When orthorhombic GeO4Si (space group C222_1, #20) is calculated with r²SCAN, the formation energy is -2.37 eV/atom.
We ran PBEsol on an indium dopant on an aluminum site (InAl) (next to 6 Al, 2 Cu and 4 W) in tetragonal Al5CuW2 (space group P4/mmm, #123) (1/20 substitution) and found that its lattice constant a is 3.768 Å, its lattice constant c is 8.237 Å, its mean distance from the doped site to its 12 nearest neighbours is 2.801 Å and its change in volume per atom is 1.358 %.
When the (11-20) facet of 2H delafossite CuInO2 (8.3 Å thick) is calculated with PBEsol, the surface energy is 0.95 J/m2.
When the (111) facet of cubic F2Pb (space group Fm-3m, #225) (10.2 Å thick) is calculated with PBEsol, the ionization energy is 6.58 eV.
When trigonal C6Ta5Zr (space group P-3m1, #164) is calculated with vdW-DF-cx, the density of states within about 0.4 eV of the Fermi level is 0.304 states/eV per atom.
We ran PBEsol on stishovite (O2Si) and found that its calculated band gap is 5.35 eV. Experimentally, O2Si (P42/mnm) has an optical gap of 8.75 eV (single crystal, 290 K, optical absorption threshold).
We ran HSE06 on the (11-20) facet of rhombohedral Hg2S4SeZn3 (space group R3m, #160) (7.9 Å thick) and found that its ionization energy is 6.42 eV.
When a neutral oxygen vacancy (VO) in orthorhombic Ca3GeO (space group Imma, #74) (30-atom supercell, referenced to the pure elements) is calculated with LDA (remark: doubtful: it includes the strain energy of another functional's geometry), the formation energy is 7.18 eV.
We ran PBE on an indium dopant on a germanium site (InGe) (next to 3 Ge and 1 Si) in monoclinic Ge2Si3 (space group C2/m, #12) (1/12 substitution) and found that its substitution energy is 0.91 eV.
We ran LDA on the (10-10) facet of hexagonal AsW (space group P6_3mc, #186) (7.9 Å thick) and found that its work function is 4.70 eV.
We ran PBE on orthorhombic Br2Cl3CsIPb2Rb (space group Pmm2, #25) and found that its mean electron effective mass is 0.24 m_e.
We ran LDA on a 2D sheet of AsGe5P5Si (remark: doubtful) and found that its ionization energy is 5.87 eV.
When an arsenic dopant on a germanium site (AsGe) (site 2 of 4) in orthorhombic CGe7Si8 (space group Amm2, #38) (7.14% As doping) is calculated with GFN1-xTB (tight binding), the density of states within about 0.4 eV of the Fermi level is 0.098 states/eV per atom.
We ran r²SCAN on monoclinic CN2Nb2Ta (space group Pm, #6) (remark: doubtful: the average over energy may be far from the value at the Fermi level itself, and can even change the other way) and found that its density of states within about 0.4 eV of the Fermi level is 0.231 states/eV per atom.
When the (110) facet of body-centered cubic Mo (11.2 Å thick) is calculated with PBE, the work function is 4.51 eV. Experiment gives the (110) surface of Mo (Im-3m) a work function of 4.95 eV ((110) face).
When a 2D sheet of monoclinic Ga3S2Se (space group C2/m, #12) (2L) is calculated with r2SCAN+rVV10, the electron affinity is 3.82 eV.